tetragonal PbSiGe2 (space group P-4m2, No. 115) was studied in MACE-MPA-0 (machine-learned potential) (remark: without LO-TO splitting), where its top zone-centre optical mode equals 275 1/cm.

calcite-type scandium borate was studied in GGA-PBEsol (remark: without LO-TO splitting), where its top zone-centre optical mode equals 1220 1/cm.

PdSi (space group F-43m) (at 12 GPa) was studied in r²SCAN (remark: without LO-TO splitting), where its top zone-centre optical mode equals 391 1/cm.

Within GGA-PBE, tetragonal Mg2ZrSnO6 (space group P4/mmm, No. 123) (remark: without LO-TO splitting) is found to have a top zone-centre optical mode of 855 1/cm.

Within PET-OMAD-S (machine-learned potential), orthorhombic VRe4 (space group Fmmm, No. 69) (remark: without LO-TO splitting) is found to have a top zone-centre optical mode of 270 1/cm.

Within PET-OMat-S (machine-learned potential), tetragonal Mg2MnFeO6 (space group P4/mmm, No. 123) (remark: without LO-TO splitting) is found to have a top zone-centre optical mode of 715 1/cm.

orthorhombic Pt5Ni3 (space group Cmm2, No. 35) was studied in MEAM (force field) (remark: without LO-TO splitting), where its top zone-centre optical mode equals 228 1/cm.

GeScSbSe4 (space group I-4m2) was studied in PET-OMat-S (machine-learned potential) (remark: without LO-TO splitting), where its top zone-centre optical mode equals 249 1/cm.

cubic KRe2S6 (space group Fd-3m, No. 227) was studied in MACE-MPA-0 (machine-learned potential) (remark: without LO-TO splitting), where its top zone-centre optical mode equals 362 1/cm.

HfOs (space group Pm-3m) was studied in MACE-MPA-0 (machine-learned potential) (remark: without LO-TO splitting), where its top zone-centre optical mode equals 138 1/cm.

Within GGA-PBEsol, monoclinic ordered In0.5Ga0.25Al0.25P (space group Cm, No. 8) (remark: without LO-TO splitting) is found to have a top zone-centre optical mode of 425 1/cm.

AuCu3O2 (space group R-3m) was studied in MACE-MPA-0 (machine-learned potential) (remark: without LO-TO splitting), where its top zone-centre optical mode equals 557 1/cm.

Experimentally, unstrained Te (crystalline tellurium, P3121) has a highest zone-centre phonon of 142 cm⁻¹ (Raman scattering). Within PBEsol+D3, trigonal tellurium (space group P3_121, No. 152) (+1.5% biaxial strain in the (10-10) plane) (remark: without LO-TO splitting) is found to have a top zone-centre optical mode of 122 1/cm.

As measured, unstrained BP (zinc blende, F-43m) has a highest zone-centre phonon of 794 cm⁻¹ (300 K, Raman scattering). c-boron phosphide (-1.5% uniaxial strain along [111]) was studied in GGA-PBEsol (remark: without LO-TO splitting), where its top zone-centre optical mode equals 831 1/cm.

CaCdSn2 (space group P4/mmm) was studied in PET-OMat-S (machine-learned potential) (remark: without LO-TO splitting), where its top zone-centre optical mode equals 186 1/cm.

rhombohedral ordered Sc0.5Ga0.25Al0.25N (space group R3m, No. 160) (at 3 GPa) was studied in GGA-PBE (remark: without LO-TO splitting), where its top zone-centre optical mode equals 699 1/cm.